Computed values

When PtSe2 (layered, P-3m1) is measured, the C33 is 31.8 GPa (film, low-frequency Raman and coherent phonon spectroscopy).
Q: What does vdW-DF-C09 give for sudovikovite (PtSe2)?
A: The elastic constant C13 is 47.10 GPa, the elastic constant C33 is 48.16 GPa, the elastic constant C44 is 36.12 GPa and the Poisson's ratio from the Hill-averaged bulk and shear moduli is 0.278.

Task: estimate the PBEsol result for CuIr in P-6m2, No. 187.
Answer: elastic constant C13 159.0 GPa, elastic constant C33 398.8 GPa, elastic constant C44 62.85 GPa, Poisson's ratio from the Hill-averaged bulk and shear moduli 0.336, polycrystalline P-wave velocity 4.944 km s⁻¹ and aggregate shear-wave velocity V_S 2.455 km s⁻¹

Q: What does PBE+D3(BJ) give for Al2TeSe in R3m?
A: The elastic constant C13 is 9.92 GPa, the elastic constant C33 is 34.01 GPa, the elastic constant C44 is 9.93 GPa and the Poisson's ratio from the Hill-averaged bulk and shear moduli is 0.238.

Task: estimate the PBEsol result for PbTl in R-3m, No. 166.
Answer: elastic constant C13 28.74 GPa, elastic constant C33 56.61 GPa, elastic constant C44 5.92 GPa, Poisson's ratio from the Hill-averaged bulk and shear moduli 0.409, polycrystalline P-wave velocity 2.042 km s⁻¹ and aggregate shear-wave velocity V_S 0.802 km s⁻¹

Q: What does r2SCAN give for AuPt in R-3m, No. 166?
A: The elastic constant C13 is 163.4 GPa, the elastic constant C33 is 275.7 GPa, the elastic constant C44 is 27.47 GPa, the Poisson's ratio from the Hill-averaged bulk and shear moduli is 0.395, the polycrystalline P-wave velocity is 3.696 km s⁻¹ and the aggregate shear-wave velocity V_S is 1.538 km s⁻¹.

Task: estimate the PBEsol result for Al2AsP in R3m, No. 160.
Answer: elastic constant C13 42.20 GPa, elastic constant C33 153.3 GPa, elastic constant C44 37.42 GPa, Poisson's ratio from the Hill-averaged bulk and shear moduli 0.273, Vickers hardness (empirical model) 6.415 GPa and polycrystalline P-wave velocity 6.659 km s⁻¹

Task: estimate the r2SCAN result for HfSiC2 in P63mc.
Answer: elastic constant C13 122.0 GPa, elastic constant C33 283.1 GPa and elastic constant C44 37.93 GPa

Q: What does r2SCAN give for C2HfNb in P4/mmm, No. 123?
A: The elastic constant C13 is 124.6 GPa, the elastic constant C33 is 604.2 GPa, the elastic constant C44 is 188.6 GPa, the Poisson's ratio from the Hill-averaged bulk and shear moduli is 0.206, the polycrystalline P-wave velocity is 7.328 km s⁻¹ and the aggregate shear-wave velocity V_S is 4.458 km s⁻¹.

Task: estimate the LDA result for BrIn2P in R3m, No. 160.
Answer: elastic constant C13 13.17 GPa, elastic constant C33 32.58 GPa, elastic constant C44 4.91 GPa and Poisson's ratio from the Hill-averaged bulk and shear moduli 0.330

Task: estimate the r2SCAN result for AlInO3 in R3c, No. 161.
Answer: elastic constant C13 93.63 GPa, elastic constant C33 269.8 GPa, elastic constant C44 98.47 GPa, Poisson's ratio from the Hill-averaged bulk and shear moduli 0.261, polycrystalline P-wave velocity 7.355 km s⁻¹ and aggregate shear-wave velocity V_S 4.181 km s⁻¹

Task: estimate the PBE result for ScTaO4 in I-4m2.
Answer: elastic constant C13 117.0 GPa, elastic constant C33 182.7 GPa, elastic constant C44 35.57 GPa, Poisson's ratio from the Hill-averaged bulk and shear moduli 0.351, polycrystalline P-wave velocity 6.373 km s⁻¹ and aggregate shear-wave velocity V_S 3.055 km s⁻¹

Q: What does rev-vdW-DF2 give for AlN2Y in R-3m, No. 166?
A: The elastic constant C13 is 86.62 GPa, the elastic constant C33 is 406.8 GPa, the elastic constant C44 is 99.47 GPa, the Poisson's ratio from the Hill-averaged bulk and shear moduli is 0.296, the polycrystalline P-wave velocity is 7.660 km s⁻¹ and the aggregate shear-wave velocity V_S is 4.125 km s⁻¹.

Q: What does PBEsol give for LiSbSe2 in R-3m, No. 166?
A: The elastic constant C13 is 25.01 GPa, the elastic constant C33 is 61.48 GPa, the elastic constant C44 is 24.23 GPa, the Poisson's ratio from the Hill-averaged bulk and shear moduli is 0.246, the polycrystalline P-wave velocity is 3.842 km s⁻¹ and the aggregate shear-wave velocity V_S is 2.228 km s⁻¹.

Task: estimate the LDA result for Al3As2Sb in I-4m2.
Answer: elastic constant C13 49.63 GPa, elastic constant C33 101.0 GPa, elastic constant C44 48.78 GPa, Poisson's ratio from the Hill-averaged bulk and shear moduli 0.260, Vickers hardness (empirical model) 5.801 GPa and polycrystalline P-wave velocity 5.426 km s⁻¹

Task: estimate the PBE result for AlAsIn2P2 in I-4m2, No. 119.
Answer: elastic constant C13 48.60 GPa, elastic constant C33 90.01 GPa and elastic constant C44 41.75 GPa

As measured, Ti (P6/mmm) has a C13 of 60.8 GPa (300 K, measured polycrystal stiffness), a C33 of 228.4 GPa (300 K, measured polycrystal stiffness) and a C44 of 70.5 GPa (300 K, measured polycrystal stiffness). As measured, Ti (P63/mmc) has a Poisson's ratio of 0.32 (polycrystal, 295 K), a longitudinal speed of sound of 6.07 km/s (polycrystal, 295 K) and a transverse speed of sound of 3.12 km/s (commercially pure).
Q: What does r2SCAN give for Ti in P6/mmm, No. 191?
A: The elastic constant C13 is 54.20 GPa, the elastic constant C33 is 273.8 GPa, the elastic constant C44 is 65.00 GPa, the Poisson's ratio from the Hill-averaged bulk and shear moduli is 0.253, the polycrystalline P-wave velocity is 6.792 km s⁻¹ and the aggregate shear-wave velocity V_S is 3.904 km s⁻¹.

Q: What does PBEsol+D3(BJ) give for AlBaGa in P-6m2, No. 187?
A: The elastic constant C13 is 20.26 GPa, the elastic constant C33 is 63.65 GPa, the elastic constant C44 is 27.75 GPa, the Poisson's ratio from the Hill-averaged bulk and shear moduli is 0.241, the polycrystalline P-wave velocity is 4.123 km s⁻¹ and the aggregate shear-wave velocity V_S is 2.409 km s⁻¹.

Q: What does PBEsol give for AsCdCs4P in R3m, No. 160?
A: The elastic constant C13 is 6.41 GPa, the elastic constant C33 is 30.42 GPa, the elastic constant C44 is 4.01 GPa, the Poisson's ratio from the Hill-averaged bulk and shear moduli is 0.308, the polycrystalline P-wave velocity is 2.299 km s⁻¹ and the aggregate shear-wave velocity V_S is 1.212 km s⁻¹.

As measured, AlTi (γ, P4/mmm) has a Poisson's ratio of 0.238.
Q: What does WC give for gamma-AlTi?
A: The elastic constant C13 is 91.76 GPa, the elastic constant C33 is 177.9 GPa, the elastic constant C44 is 120.1 GPa, the Poisson's ratio from the Hill-averaged bulk and shear moduli is 0.255, the polycrystalline P-wave velocity is 7.396 km s⁻¹ and the aggregate shear-wave velocity V_S is 4.243 km s⁻¹.

Task: estimate the PBE+D3(BJ) result for Al2SSe in P-6m2, No. 187.
Answer: elastic constant C13 9.58 GPa, elastic constant C33 36.55 GPa and elastic constant C44 9.23 GPa

Q: What does PBEsol give for AlMnY in P4/nmm, No. 129?
A: The elastic constant C13 is 57.28 GPa, the elastic constant C33 is 110.8 GPa, the elastic constant C44 is 18.06 GPa, the max. atomic spin moment m_s is 2.341 μB, the Poisson's ratio from the Hill-averaged bulk and shear moduli is 0.321 and the polycrystalline P-wave velocity is 5.053 km s⁻¹.

Task: estimate the PBE+D3(BJ) result for C2SiSn in P63mc, No. 186.
Answer: elastic constant C13 51.50 GPa, elastic constant C33 403.3 GPa and elastic constant C44 94.31 GPa

Task: estimate the PBE result for AlC2Zr in P4/mmm, No. 123.
Answer: elastic constant C13 114.5 GPa, elastic constant C33 302.9 GPa, elastic constant C44 84.51 GPa, Poisson's ratio from the Hill-averaged bulk and shear moduli 0.273, polycrystalline P-wave velocity 8.011 km s⁻¹ and aggregate shear-wave velocity V_S 4.475 km s⁻¹

Q: What does r2SCAN give for GeSiW2 in P-6m2, No. 187?
A: The elastic constant C13 is 190.8 GPa, the elastic constant C33 is 420.4 GPa, the elastic constant C44 is 203.7 GPa, the Poisson's ratio from the Hill-averaged bulk and shear moduli is 0.274, the polycrystalline P-wave velocity is 5.457 km s⁻¹ and the aggregate shear-wave velocity V_S is 3.047 km s⁻¹.